Computed values

Q: What does GGA-PBE give for beta-AuTi₃ (Pm-3n, #223)?
A: The spin moment of Ti is 0.00 μB.

Task: estimate the QSGW result for CsCl-type cesium iodide (on the r2SCAN+rVV10 structure).
Answer: theoretical least direct gap 7.16 eV
Measurements on it find a band gap of 6.3 eV (B2 (CsCl-type)).

Q: What does RPBE give for half-Heusler CoHfSb?
A: The volume is 19 Å³ per atom.

Task: estimate the revPBE result for hetaerolite (zinc manganite).
Answer: lattice constant a 5.763 Å and lattice constant c 9.632 Å
Measurements on it find a = 8.087 Å (spinel, face-centred spinel cell).

Q: What does B3LYP give for marcasite-type iron diselenide (Pnnm, #58)?
A: The spin moment of Fe is 0.00 μB.

Q: What does LAK give for molybdenum tribromide (MoBr₃) (Pmmn, #59)?
A: The theoretical band gap is 2.5 eV.

Q: What does HSE give for rock-salt cobalt(II) oxide (Fm-3m, #225)?
A: The static dielectric constant is 14.
Experimentally, it has a static permittivity of 12.9 (298 K, at 100 Hz to 10 GHz).

Q: What does r2SCAN+rVV10 give for chalcopyrite copper aluminum disulfide?
A: The formation energy is -1.0 eV per atom.

Task: estimate the PBE+D3 result for CuDyGe (P6₃mc, #186).
Answer: formation energy -0.7 eV per atom

Task: estimate the HSE result for 8H hexagonal perovskite Ta₃Ba₄LiO₁₂.
Answer: electronic permittivity 4.11

Q: What does r2SCAN+D4 give for zircon-type lutetium orthovanadate?
A: The theoretical band gap is 3.3 eV.
When it is measured, the optical gap is 3.76 eV (at an unstated temperature, by optical absorption, on a single crystal).

Task: estimate the HSE06+D3 result for hafnium indium carbide MAX phase (P6₃/mmc, #194).
Answer: formation energy -0.9 eV per atom

Task: estimate the LDA+U result for rock-salt thulium monotelluride (Fm-3m, #225) (4f electrons in the valence).
Answer: TO phonon at Γ 117 cm⁻¹
When TmTe (Fm-3m) is measured, the zone-centre TO phonon is 115 cm⁻¹ (IR reflectivity).

Task: estimate the HSE06+D3 result for chalcopyrite silver indium sulfide (I-42d, #122).
Answer: lattice constant a 5.831 Å and lattice constant c 11.169 Å
Experimentally, it has a = 5.828, c = 11.19 Å (chalcopyrite, L.T., 298 K).

Q: What does r2SCANh give for inverse spinel cobalt gallate (Imma, #74)?
A: The theoretical least direct gap is 2.11 eV.

Q: What does r2SCAN+D3 give for smithsonite (zinc carbonate) (R-3c, #167)?
A: The theoretical band gap is 4.4 eV.

Task: estimate the rev-vdW-DF2 result for eta-Ni₂Ti₄O.
Answer: formation energy -1.1 eV per atom

Q: What does GGA-PBEsol give for stibnite (antimony trisulfide)?
A: The volume is 24 Å³ per atom.
As measured, it has a volume of 24.41 Å³/atom (diffraction).

Q: What does HSE give for In₂Na₂GeSe₆ (Cc, #9)?
A: The formation energy is -0.8 eV per atom.

Q: What does GGA-PBEsol give for ZrCuCsS₃ (Cmcm, #63)?
A: The volume is 23 Å³ per atom.

Q: What does BLYP give for monoclinic GaTe (C2/m) (remark: it relaxed far from the starting structure; of the electrons alone, at long wavelengths)?
A: The refractive index is 2.22 and the birefringence is 1.09.

Task: estimate the vdW-DF3-opt2 result for Cr2SiO4 (Fddd).
Answer: spin moment of Cr 2.54 μB

Task: estimate the SCAN result for KH3Se2O6 (Pbcn).
Answer: lattice constant a 16.023 Å, lattice constant b 6.171 Å and lattice constant c 6.312 Å

Task: estimate the vdW-DF3-opt2, Reuss's bound, as under hydrostatic pressure result for α-bismuth triborate (C2, #5).
Answer: bulk modulus 20 GPa
Experiment gives it a bulk modulus of 38 GPa (high-pressure powder XRD).